We ran r2SCAN meta-GGA on Dy3Co3Cu (space group Cmcm, No. 63) and found that its shear modulus is 34 GPa and its elastic modulus (E) is 90 GPa.
When Ag2HgSiSeS3 (space group Cm, No. 8) is calculated with HSE06 hybrid DFT, the computed minimum direct band gap is 1.52 eV and the computed electronic band gap Eg with SOC included is 1.33 eV.
When GdCuO3 (space group R-3c, No. 167) is calculated with r2SCAN+U, the volume per atom is 10.9 Å³ per atom.
When Rh (space group Fm-3m, No. 225) is calculated with derived from the RPA on the volume (on r2SCAN's orbitals), the density calculated in the random-phase approximation is 12.37 g cm⁻³. In the lab, it shows a density of 12.44 g/cm³ (fcc, 293 K).
When the (111) Ti2CrRh surface (space group P4/mmm, No. 123) is calculated with r2SCAN meta-GGA, the surface energy is 2.45 J/m².
We ran r2SCAN+U on FeSbO3 (space group Pnma, No. 62) and found that its computed minimum direct band gap is 0.97 eV.
We ran r2SCAN meta-GGA on HfMn4Ni15 (space group P4/mmm) and found that its E_f is -0.24 eV/atom.
We ran r2SCAN meta-GGA on epsilon-Ag3Sn (space group Pmmn, No. 59) and found that its magnetization M is 0.00 μB per atom.
We ran PBEsol+DMFT at 600 K with a fixed double counting on Fe4Ni (space group Fmmm, No. 69) and found that its magnetic-ion share of the DMFT DOS at the gap edge where that share is smaller (0 if gapless or if a wide band sets the gap) is 0.00 % and its DMFT average long-lived local moment per Fe atom is 1.98 μ_B.
We ran r2SCAN meta-GGA on NiFeO(PO4) (space group Pnma, No. 62) and found that its bulk modulus B0 is 152 GPa.
When TiV3O9 (space group Cc, No. 9) is calculated with r2SCAN+U (remark: the magnetic order is undecided), the magnetization M is 0.08 μB per atom.
We ran r2SCAN meta-GGA on CaFe4Al8 (space group I4/mmm, No. 139) and found that its largest local moment is 2.13 μ_B, its μ_0M_s is 0.48 T, its magnitude of the spin polarisation of the Fermi-level density of states is 35 % and its energy of the lowest non-ferromagnetic order relative to the ferromagnetic state is 26 meV per magnetic atom. Experimentally, it has an ordered moment of 0.714 μB (for Fe, 4 K, neutron powder diffraction).
We ran r2SCAN+rVV10 on BiO2 (space group C2/c, No. 15) and found that its bulk modulus B0 is 93 GPa.
We ran r2SCAN meta-GGA on the (10-10) Mg3Al surface (space group P63/mmc, No. 194) and found that its E_vac − EF is 3.72 eV.
When Mg2RuGa3 (space group P63/mmc) is calculated with r2SCAN meta-GGA, the volume per atom is 16.5 Å³ per atom.
When the (001) SmTiGe surface (space group I4/mmm, No. 139) is calculated with r2SCAN meta-GGA, the surface energy is 0.78 J/m².
We ran r2SCAN meta-GGA on Mn2Pd3 (space group Cmmm, No. 65) and found that its E_f is -0.48 eV/atom.
When CaPt6Ga4 (space group P-6m2) is calculated with r2SCAN meta-GGA, the ρ_calc is 13.70 g cm⁻³, the energy above the lowest-energy combination of other phases is -14 meV per atom, the atomisation energy per atom is 5.13 eV/atom and the DOS at the Fermi level is 0.32 per eV per atom.
When Sc3Ni6Ge2 (space group Im-3m, No. 229) is calculated with PBEsol+DMFT at 600 K with a fixed double counting, the magnetic-ion share of the DMFT DOS at the gap edge where that share is smaller (0 if gapless or if a wide band sets the gap) is 0.00 %.
When CaTh3As4 (space group Pm-3m) is calculated with r2SCAN meta-GGA, the E_f is -1.62 eV/atom.
When KMgAs (space group P4/nmm, No. 129) is calculated with r2SCAN meta-GGA, the volume per atom is 26.8 Å³ per atom.
We ran r2SCAN meta-GGA on Ba3Bi2O6 (space group I4/mmm, No. 139) and found that its E_f is -2.18 eV/atom.
When Hg2Cd2TeS3 (space group C2) is calculated with r2SCAN+rVV10, the E_f is -0.43 eV/atom.
We ran r2SCAN meta-GGA on MoZn7 (space group Fm-3m, No. 225) and found that its E_f is -0.02 eV/atom.